PET-OMAD-S (machine-learned potential) run on Ti2MoPtSi4 [Pm], +2% biaxial strain in the (001) plane finished: atomic volume = 14.6 Å³ per atom
PBE run on SbOH [Fddd], at 9 GPa finished: atomic volume = 13.0 Å³ per atom
LDA run on CsCl-type VRu, -1% biaxial strain in the (001) plane finished: atomic volume = 12.8 Å³ per atom [experimental value: unstrained VRu (Pm-3m): volume 13.37 Å³/atom (diffraction)]
LDA run on ordered W₀.₅Mo₀.₅O₃ [#99], -2% biaxial strain in the (001) plane finished: atomic volume = 13.3 Å³ per atom
PBEsol run on MnFePt₆ [#123], +0.5% biaxial strain in the (100) plane finished: atomic volume = 14.5 Å³ per atom
r2SCAN run on ordered ZnS₀.₆₂₅Se₀.₃₇₅ [#156], -1% uniaxial strain along [1-100] finished: atomic volume = 20.6 Å³ per atom
PBEsol run on Mn₃Co₂IrGe₆ [#65] finished: atomic volume = 14.5 Å³ per atom
GFN1-xTB (tight binding) run on Ge₃C₅ [#8], at 1.5 GPa finished: atomic volume = 13.0 Å³ per atom
PET-OMat-S (machine-learned potential) run on Zr₂HfN₃ [#71] finished: atomic volume = 12.0 Å³ per atom
PBE run on Y₄Sb₂Te₃ [#215] finished: atomic volume = 41.1 Å³ per atom
rev-vdW-DF2 run on Pb₂OS [#115] finished: atomic volume = 22.7 Å³ per atom
PBE run on NaCuClI [R3m], at 2 GPa finished: atomic volume = 25.5 Å³ per atom
PBE+D3(BJ) run on AlB₃As₄ [#44] finished: atomic volume = 19.0 Å³ per atom
PET-OMAD-S (machine-learned potential) run on PNbAs₂I₂ [#44] finished: atomic volume = 26.4 Å³ per atom
PBEsol run on TaSiGe2 [R3m] finished: atomic volume = 22.6 Å³ per atom
PBE run on InGaO₃ [#155] finished: atomic volume = 11.6 Å³ per atom [experimental value: InGaO3 (P63/mmc): volume 11.42 Å³/atom (diffraction)]
PBE+D3(BJ) run on Bi2Sb2STe5 [Pm], +4.5% uniaxial strain along [100] finished: atomic volume = 31.6 Å³ per atom
BLYP run on zinc-blende SnC [F-43m] finished: atomic volume = 17.8 Å³ per atom
SevenNet-l3i5 (machine-learned potential) run on ordered BaHfSe₁.₅Te₁.₅ [#187], at 2 GPa finished: atomic volume = 30.7 Å³ per atom
PET-MAD-S 1.6 (machine-learned potential) run on ordered Cd₀.₅Zn₀.₅O [#115], -0.75% uniaxial strain along [100] finished: atomic volume = 13.8 Å³ per atom
PBEsol run on Zn₂HfSnO₆ [#146], +1% uniaxial strain along [11-20] finished: atomic volume = 11.4 Å³ per atom
r2SCAN+rVV10 run on Sr2ZrTiO6 [I4/m] finished: atomic volume = 12.8 Å³ per atom
PET-OMat-S (machine-learned potential) run on MnTe [#194], at 6 GPa (remark: doubtful: it relaxed to a cell whose proportions differ from the given one's by over 8%) finished: atomic volume = 20.6 Å³ per atom [experimental value: MnTe (Fm-3m) at ambient pressure: volume 26.73 Å³/atom (diffraction)]
PBE run on WIrCoNi [Pmmm] finished: atomic volume = 12.9 Å³ per atom
PW91 run on auricupride (AuCu₃), at 4 GPa finished: atomic volume = 13.3 Å³ per atom [experimental value: AuCu3 (Pm-3m) at ambient pressure: volume 13.08 Å³/atom (diffraction)]
PBEsol run on V₃Te₄ [#176] finished: atomic volume = 22.3 Å³ per atom [experimental value: V3Te4 (C2/m): volume 22.29 Å³/atom (diffraction)]
LDA run on GaAlSb2 [R3m], -1% biaxial strain in the (0001) plane finished: atomic volume = 27.6 Å³ per atom
PBEsol run on Nb₇Co₆ μ phase, +1% uniaxial strain along [0001] finished: atomic volume = 13.9 Å³ per atom
MACE-MPA-0 (machine-learned potential) run on TiTaCo₂Si₂ [#31], +1.5% uniaxial strain along [001] finished: atomic volume = 13.3 Å³ per atom
PET-OMAD-S+D3(BJ) (machine-learned potential) run on SiTeO₄ [#65], at 5 GPa finished: atomic volume = 10.7 Å³ per atom
r2SCAN run on Ta₂VNb₃C₆ [#12], +2.25% biaxial strain in the (100) plane finished: atomic volume = 11.3 Å³ per atom
PBEsol run on Ba₂AlTaO₆ [#123], -2% biaxial strain in the (100) plane finished: atomic volume = 12.4 Å³ per atom